crystal & symmetry & system & expt. & theory & remark & result \\
\hline
ZrMnP & No. 62 & - & saturation moment per atom = 0.6333 μB (orthorhombic TiNiSi-type, single crystal, 50 K, magnetometry) & HSE06 & - & net magnetization 0.79 μB per atom \\
SrInP & P4/nmm & - & - & PET-MAD-S 1.6 (machine-learned potential) & - & bulk modulus B$_{0}$ 38 GPa \\
SrMg2P2O8 & P-3 & (10-11) surface, 7.8 Å film & - & r2SCAN & - & computed band gap 4.97 eV \\
Fe$_{3}$Ga$_{2}$ & No. 166 & (10-11) surface, film thickness 12.5 Å & - & r2SCAN & - & surface energy per unit area 1.63 J m-2 \\
MgFe$_{4}$Sn$_{6}$ & No. 121 & (001) surface, film thickness 9.5 Å & - & r²SCAN+rVV10 & doubtful: it includes the strain energy of another functional's geometry & surface energy per unit area 0.86 J m-2 \\
LiNd$_{2}$O$_{3}$H & No. 71 & (010) surface, film thickness 5.5 Å & - & PBEsol & - & work function Φ 2.70 eV \\
Ca2PtAuN & P4/mmm & - & - & optB86b-vdW & - & electronic density of states near the Fermi level (within about 0.4 eV) 0.442 states/eV per atom \\
HfTiS$_{2}$Se$_{2}$ & No. 10 & neutral Se monovacancy ($\mathrm{V_{Se}}$), 24-atom supercell, referenced to the pure elements & - & PET-OMAD-S (machine-learned potential) & doubtful: it includes the strain energy of another functional's geometry & energy of formation 2.20 eV \\